Computed values

At the PBE level, RbMg$_{2}$AsSe [#119] shows a lowest optical phonon at the zone centre (negative if imaginary) of 32.91 cm⁻¹. According to LDA, half-Heusler LuPtBi [#216] has a lowest optical phonon at the zone centre (negative if imaginary) of 123.5 cm⁻¹. At the PBEsol level, ZrVC2 [P4/mmm] shows a lowest optical phonon at the zone centre (negative if imaginary) of 154.5 cm⁻¹. At the PBE level, YGaN2 [I41/amd] (on the lattice of YScN2) shows a lowest optical phonon at the zone centre (negative if imaginary) of -222.7 cm⁻¹. According to PBE+D3(BJ), CdZnSe2 [P3m1] (at 6 GPa) has a lowest optical phonon at the zone centre (negative if imaginary) of 21.35 cm⁻¹. According to PET-OMat-S (machine-learned potential), AgCuS [Cmcm] (-1.5% biaxial strain in the (001) plane) has a lowest optical phonon at the zone centre (negative if imaginary) of 35.12 cm⁻¹. According to SevenNet-0 (machine-learned potential), Ga$_{6}$AsSb$_{5}$ [#156] has a lowest optical phonon at the zone centre (negative if imaginary) of 25.25 cm⁻¹. According to PBE, CdZn$_{2}$Te$_{3}$ (cadmium zinc telluride) [#156] has a lowest optical phonon at the zone centre (negative if imaginary) of 31.11 cm⁻¹. At the PBEsol level, Mg$_{3}$PAs [#25] ((010) in-plane biaxial strain of -3%) shows a lowest optical phonon at the zone centre (negative if imaginary) of 105.9 cm⁻¹. According to PBEsol, half-Heusler MgCuSb [F-43m] has a lowest optical phonon at the zone centre (negative if imaginary) of 165.5 cm⁻¹. At the PET-OMat-S (machine-learned potential) level, GeAs2S2Te2 [Imm2] shows a lowest optical phonon at the zone centre (negative if imaginary) of -191.4 cm⁻¹. According to rigid-ion Morse (force field), cuprous aluminate [#33] (remark: doubtful: it relaxed to a cell whose proportions differ from the given one's by over 8%) has a lowest optical phonon at the zone centre (negative if imaginary) of 115.9 cm⁻¹. At the PBEsol level, zinc-blende gallium phosphide [#216] ((110) in-plane biaxial strain of +1%) shows a lowest optical phonon at the zone centre (negative if imaginary) of 347.0 cm⁻¹. At the LDA level, ordered ZnSe$_{0.5}$Te$_{0.5}$ [#156] shows a lowest optical phonon at the zone centre (negative if imaginary) of 45.14 cm⁻¹. At the MACE-MPA-0 (machine-learned potential) level, Ta$_{3}$Sb$_{2}$ (tantalum antimonide) [#166] shows a lowest optical phonon at the zone centre (negative if imaginary) of 31.79 cm⁻¹. According to PET-OMat-S (machine-learned potential), HfSiC$_{2}$ [#156] has a lowest optical phonon at the zone centre (negative if imaginary) of 22.26 cm⁻¹. According to PBEsol, MgGeN2 [P3m1] (+3% biaxial strain in the (0001) plane, other dimensions held) has a lowest optical phonon at the zone centre (negative if imaginary) of 164.4 cm⁻¹. In the lab, Cu3TaS4 (P-43m) shows a refractive index of 2.19 (film, at 852 nm, optical interference fringes). At the PBEsol level, sulvanite-type copper tantalum sulfide shows a lowest optical phonon at the zone centre (negative if imaginary) of 90.30 cm⁻¹, a mean electronic relative permittivity of 6.393, a long-wavelength refractive index (mean over directions) of 2.528 and a birefringence (extraordinary less ordinary index) of 0.000. At the PBE level, LuBiAl$_{2}$O$_{6}$ (lutetium bismuth aluminum oxide) [#123] (under 2.5 GPa) shows a lowest optical phonon at the zone centre (negative if imaginary) of -252.5 cm⁻¹. According to EAM (force field), CoPd2Ni [Cm] has a lowest optical phonon at the zone centre (negative if imaginary) of 94.87 cm⁻¹. At the RPBE level, Sc$_{3}$AlO$_{6}$ (scandium aluminum oxide) [#146] shows a lowest optical phonon at the zone centre (negative if imaginary) of 198.6 cm⁻¹. At the PET-OMAD-S (machine-learned potential) level, hexagonal hafnium diboride (under 12 GPa) shows a lowest optical phonon at the zone centre (negative if imaginary) of 451.0 cm⁻¹. At the PBE level, YbMg$_{2}$SbBi [#156] (uniaxially strained by -0.75% along [0001]) shows a lowest optical phonon at the zone centre (negative if imaginary) of 64.84 cm⁻¹. According to PET-OMat-S (machine-learned potential), A-type lutetia ((0001) in-plane biaxial strain of +1.5%) has a lowest optical phonon at the zone centre (negative if imaginary) of 101.0 cm⁻¹.